Computed values

We ran GW (G0W0@r²SCAN) on 8H-zinc monosulfide (space group P63mc) and found that its calculated energy gap is 3.65 eV. In the lab, it shows a band gap of 3.83 eV (8H). We ran PBEsol on tetragonal BiZrMg (space group P4/nmm) and found that its cell volume per atom is 23.9 Å^3/atom. When tetragonal CdPt2Fe (space group P4/mmm) is calculated with PBEsol, the min. optical phonon freq. at Γ (imag. as negative) is 82.08 cm⁻¹. When AgAlSnSe4 (space group I-4) is calculated with r²SCAN, the cell volume per atom is 27.5 Å^3/atom. When trigonal Ta2K2SeS3 (space group P3m1) is calculated with r²SCAN, the hole effective mass (harmonic mean over directions) is 0.481 m0. When monoclinic magnesium titanium trioxide (space group C2/m) is calculated with AM05 (remark: doubtful: it includes the strain energy of another functional's geometry), the E_form is -3.03 eV/atom. Experiment gives MgTiO3 (R-3) a formation enthalpy of -1570 kJ/mol, or -3.26 eV/atom (298 K, Kubaschewski's thermochemical tables). We ran PBEsol on Cs5ClI4 (space group Immm) (on the lattice of Rb5ClI4) and found that its min. optical phonon freq. at Γ (imag. as negative) is 10.91 cm⁻¹, its average ε∞ is 3.108 and its isotropically averaged refractive index n(λ → ∞) is 1.763. We ran HSE06 on chalcopyrite BeGeP2 and found that its E_form is -0.35 eV/atom. We ran r²SCAN+D3(BJ) on trigonal BiSbSSe2 (space group P3m1) and found that its min. optical phonon freq. at Γ (imag. as negative) is 43.48 cm⁻¹. When AuBiS2 (space group R-3m) (+0.75% biaxial strain in the (0001) plane) is calculated with DSH, the calculated energy gap is 1.49 eV. When monoclinic Ir2TaSc (space group Pm) is calculated with LDA, the cell volume per atom is 15.7 Å^3/atom. We ran HSE06 on monoclinic Al2Ag2Mg (space group C2/m) (under biaxial strain of +3.6% in the (001) plane, other dimensions fixed) and found that its calculated energy gap is 0.00 eV.